N2O4 (P21/c): calculated and measured properties

Volume
- calculated, r2SCAN+rVV10: 12.19 Å³/atom
- calculated, rev-vdW-DF2: 12.79 Å³/atom
- calculated, r2SCAN+D3(BJ): 12.23 Å³/atom
- experiment: 13.54 Å³/atom (228 K, diffraction)